Simulation summary

Within PBE, RhAl$_{3}$Cu$_{2}$ [P4mm] (pressurized to 1.5 GPa) is found to have a DOS near E$_{F}$ (about ±0.2 eV) of 0.360 states/eV per atom.
Within r²SCAN, CoNiAl$_{2}$ [Pmc2$_{1}$] is found to have a DOS near E$_{F}$ (about ±0.2 eV) of 0.622 states/eV per atom.
Sn$_{2}$GePb [P3m1] was studied in PBE, where its DOS near E$_{F}$ (about ±0.2 eV) equals 0.157 states/eV per atom.
PdSi (palladium monosilicide) [Pmmn] (pressurized to 1.5 GPa) was studied in WC, where its DOS near E$_{F}$ (about ±0.2 eV) equals 0.242 states/eV per atom and its mean carrier speed at the Fermi energy equals 7.326 10⁵ m/s.
TiMoN$_{2}$ [P-3m1] was studied in LAK (remark: doubtful), where its DOS near E$_{F}$ (about ±0.2 eV) equals 0.338 states/eV per atom and its mean carrier speed at the Fermi energy equals 3.468 10⁵ m/s.
Within r²SCAN, Co [Im-3m] is found to have a DOS near E$_{F}$ (about ±0.2 eV) of 0.950 states/eV per atom, a mean carrier speed at the Fermi energy of 4.956 10⁵ m/s, a spin polarisation in the vicinity of the Fermi level of -71.77 % and a maximum site-projected spin moment of 1.983 μB. When Co (Im-3m) is measured, the ordered moment is 1.7 μB (film, for Co).
Within r²SCAN, Ni2Pt2GeSi3 [Pm] (+1.6% uniaxial strain along [010]) (remark: doubtful: the k-mesh, or the interpolation on it, may be too coarse) is found to have a DOS near E$_{F}$ (about ±0.2 eV) of 0.271 states/eV per atom.
Within r²SCAN, a two-dimensional (2D) nanosheet of WMo$_{3}$SeTe$_{7}$ is found to have a DOS near E$_{F}$ (about ±0.2 eV) of 0.232 states/eV per atom.
Within r²SCAN, 2H-metallic silver ((10-10) in-plane biaxial strain of +2.4%) is found to have a DOS near E$_{F}$ (about ±0.2 eV) of 0.273 states/eV per atom, a mean carrier speed at the Fermi energy of 14.16 10⁵ m/s and a mean in-plane normal stress in the tension-positive convention of 2.924 GPa.
Within PBEsol, ZrHfSi2 [Pmmm] is found to have a DOS near E$_{F}$ (about ±0.2 eV) of 0.447 states/eV per atom and a mean carrier speed at the Fermi energy of 4.418 10⁵ m/s.
Zr2Ag [I4/mmm] (at 3 GPa) was studied in PBE, where its DOS near E$_{F}$ (about ±0.2 eV) equals 0.673 states/eV per atom and its mean carrier speed at the Fermi energy equals 4.106 10⁵ m/s.
Within PBEsol, W [Fm-3m] is found to have a DOS near E$_{F}$ (about ±0.2 eV) of 1.255 states/eV per atom and a mean carrier speed at the Fermi energy of 4.856 10⁵ m/s.